First-principles data

According to LDA (VWN), Ca3Sc2Os (P4/mmm) has a calculated band gap of 0.00 eV.
According to DFT-LDA, 1T-VSe2 (sheared by +4.5% between the [1-100] and [11-20] axes) has a calculated band gap of 0.00 eV.
According to HISS, SiSTe (R-3m) has a calculated band gap of 0.00 eV.
According to optB88-vdW, In3NAs2 (P3m1) (biaxially strained by -2% in the (10-10) plane) has a calculated band gap of 0.00 eV.
According to Hartree-Fock, BaPbBO3Br (P3) (biaxially strained by +1.2% in the (0001) plane) has a calculated band gap of 11.10 eV.
According to hybrid DFT (HSE06), IrGeTe4 (P-1) has a calculated band gap of 0.00 eV.
According to hybrid DFT (HSE06), ordered Mg0.2Zn0.8S0.2Se0.8 (R3m) has a calculated band gap of 2.59 eV.
At the HSE06+D3 level, BaI2 (I4/mmm) shows a calculated band gap of 4.49 eV.
At the GLLB-SC level, ordered Ba0.25Sr0.5Ca0.25Se (Cmmm) (biaxially strained by -0.75% in the (010) plane) shows a calculated band gap of 4.02 eV.
According to hybrid DFT (HSE06), NbAsS (Immm) (-3% uniaxial strain parallel to [001]) has a calculated band gap of 0.00 eV.
According to hybrid DFT (HSE06), Zn2GeO4 (I-42m) (on the lattice of Zn2SiO4) has a calculated band gap of 4.12 eV. As measured, unstrained Zn2GeO4 (R-3) has a band gap of 4.4 eV (powder, diffuse reflectance).
At the hybrid DFT (HSE06) level, Ga3BN3P (P3m1) shows a calculated band gap of 1.37 eV.
At the hybrid DFT (HSE06) level, NiSiP2 (C2) shows a calculated band gap of 0.00 eV.
At the DFT (PBEsol) level, MgHgZnS3 (Cm) shows a calculated band gap of 1.29 eV.
At the DFT-LDA level, Co3Ir (P-6m2) shows a calculated band gap of 0.00 eV.
According to hybrid DFT (HSE06), ordered LiMg0.5Zn0.5N (R3m) has a calculated band gap of 2.56 eV.